DFT results

| Compound | Space group | Case | Functional | Remark | Result | observed |
|---|---|---|---|---|---|---|
| BaCuO4 | P-1 | - | LDA+U | - | calculated minimum direct band gap 1.066 eV | - |
| Cu3YAl2O6 | C2/m | - | DFT-PBEsol | - | formation energy per atom -2.18 eV per atom | - |
| InGa₆N₅As₂ | R3m | - | DFT-r2SCAN | - | formation energy per atom -0.30 eV per atom | - |
| ScGa₄AlN₆ | P3m1 | - | DFT-r2SCAN | - | formation energy per atom -0.98 eV per atom | - |
| LuSc₃GaN₅ | R3m | - | PET-OMat-S (machine-learned potential) | - | formation energy per atom -1.55 eV per atom | - |
| ordered CsNa₀.₅Li₀.₅ZnO₂ | Cm | - | MACE-MPA-0 (machine-learned potential) | without LO-TO splitting | maximum zone-center phonon frequency (no LO-TO splitting) 574 cm^-1 | - |
| CdAg | I4₁/amd | - | DFT-PBEsol | - | electronic DOS in a window of about ±0.2 eV centered on the Fermi energy 0.270 states/eV per atom; ħω_p (directional average) 8.792 eV; bare in-plane plasma frequency ω_p,ab 9.077 eV; c-axis Drude plasma frequency 8.194 eV; direction-averaged ρλ 9.237 10⁻¹⁶ Ω m²; product of resistivity and electron mean free path in the ab plane 8.837 10⁻¹⁶ Ω m² | - |
| Sc₂ZrIn | P4/mmm | +1% biaxial strain parallel to (001) | DFT-PBEsol | - | electronic DOS in a window of about ±0.2 eV centered on the Fermi energy 0.974 states/eV per atom; Fermi velocity averaged over the Fermi surface 2.889 10⁵ m/s; E_strained − E_unstrained 0.571 meV per atom; average in-plane stress (tensile positive) 0.622 GPa | - |
| Na₂AgAs | Cmcm | - | PET-OMAD-S+D3(BJ) (machine-learned potential) | - | average lattice thermal conductivity at 300 K 1.864 W m-1 K-1; lattice thermal conductivity (κ_xx + κ_yy + κ_zz)/3 at 300 K with one isotope per element 1.866 W m-1 K-1 | - |
| La₃SbBiAs | C2/c | P = 2 GPa | DFT-r2SCAN | - | longest center-to-vertex distance in the Bi coordination polyhedron 3.314 Å; volumetric strain -3.242 % | - |
| MgRh₅ | P-62m | biaxially strained by +2% in the (0001) plane, cell otherwise fixed | DFT-r2SCAN | without LO-TO splitting | maximum zone-center phonon frequency (no LO-TO splitting) 289 cm^-1 | - |
| CoAu3 | P4/mmm | - | DFT-r2SCAN | not the ground state | lowest optical phonon frequency at Γ (imaginary shown as negative) 54.69 cm^-1 | - |
| MgCd3SeSTe2 | Pm | - | DFT-PBEsol | doubtful | average electronic part of the relative permittivity 7.344; direction-averaged n(0) 2.710 | - |
| MgV₂O₆ | C2/m | - | r²SCAN0 | doubtful: this method may have relaxed the cell to another structure than the given one | calculated E_gap 5.17 eV | - |
| MgY₂In | Fm-3m | - | DFT (LDA) | - | formation energy per atom -0.41 eV per atom | - |
| MgPd5As | P4/mmm | - | r²SCAN+D3(BJ) | - | electronic DOS in a window of about ±0.2 eV centered on the Fermi energy 0.311 states/eV per atom | - |
| TiRuSi | P-62m | - | DFT-PBEsol | - | V/N 14.0 Å^3/atom | TiRuSi (Ima2): volume = 14.16 Å³/atom (diffraction) |
| Zr4RuCu | Cmmm | +0.5% biaxial strain in the (100) plane | HISS | - | V/N 19.3 Å^3/atom | - |
| LaAu₂AgZn₂ | P-3m1 | - | rSCAN | doubtful: it includes the strain energy of another functional's geometry | formation energy per atom -0.51 eV per atom | - |
| Zr₃TaV₄Ge₄ | I4mm | - | DFT-PBEsol | - | elastic tensor component C33 336.2 GPa; elastic tensor component C44 98.40 GPa; isotropic Poisson ratio (VRH) 0.307; longitudinal sound velocity v_l (polycrystalline) 5.783 km/s; S-wave velocity of the polycrystalline material 3.053 km/s; Θ_D (elastic) 403.3 K | - |
| Rb2Li2ZrTe4 | C222 | - | DFT (LDA) | - | formation energy per atom -1.05 eV per atom | - |
| AuAgCu2 | P4/mmm | - | DFT-PBEsol | - | formation energy per atom 0.00 eV per atom | - |
| VRuCo2 | P4/mmm | - | DFT-HSE06 | - | formation energy per atom 0.21 eV per atom | - |
| Zn7S3Te4 | Imm2 | - | BLYP | doubtful: it includes the strain energy of another functional's geometry | formation energy per atom -0.59 eV per atom | - |
| WSn₂ | I4/mcm | - | DFT-PBEsol | - | bulk modulus B_0 139 GPa | - |
| TiMoN | P4/nmm | - | rVV10 | - | formation energy per atom -1.07 eV per atom | - |
| SrHfIr₂Al | I-4m2 | - | DFT-PBEsol | - | product of resistivity and electron mean free path in the ab plane 19.30 10⁻¹⁶ Ω m²; ρλ along the c-axis 15.42 10⁻¹⁶ Ω m²; isotropic Poisson ratio (VRH) 0.349; longitudinal sound velocity v_l (polycrystalline) 4.049 km/s; S-wave velocity of the polycrystalline material 1.948 km/s; Θ_D (elastic) 238.8 K | - |
| ordered Ge₀.₅Si₀.₅C | P-4m2 | biaxially strained by +2.4% in the (001) plane, cell otherwise fixed | GFN1-xTB (tight binding) | - | calculated minimum direct band gap 3.015 eV | - |
| Ga₄Al₃PAs₆ | R3m | - | MACE-MPA-0 (machine-learned potential) | - | lowest optical phonon frequency at Γ (imaginary shown as negative) 34.82 cm^-1 | - |
| MgGaAlSeS₂Te | P1 | +1.6% biaxial strain parallel to (001) | r²SCAN+SOC | - | E_strained − E_unstrained 1.780 meV per atom; average in-plane stress (tensile positive) 0.684 GPa | - |
| HfWRuC | P-6m2 | - | DFT-HSE06 | - | calculated E_gap 0.00 eV | - |
| ScIr2Ga | Fm-3m | - | DFT-HSE06 | - | V/N 14.9 Å^3/atom | - |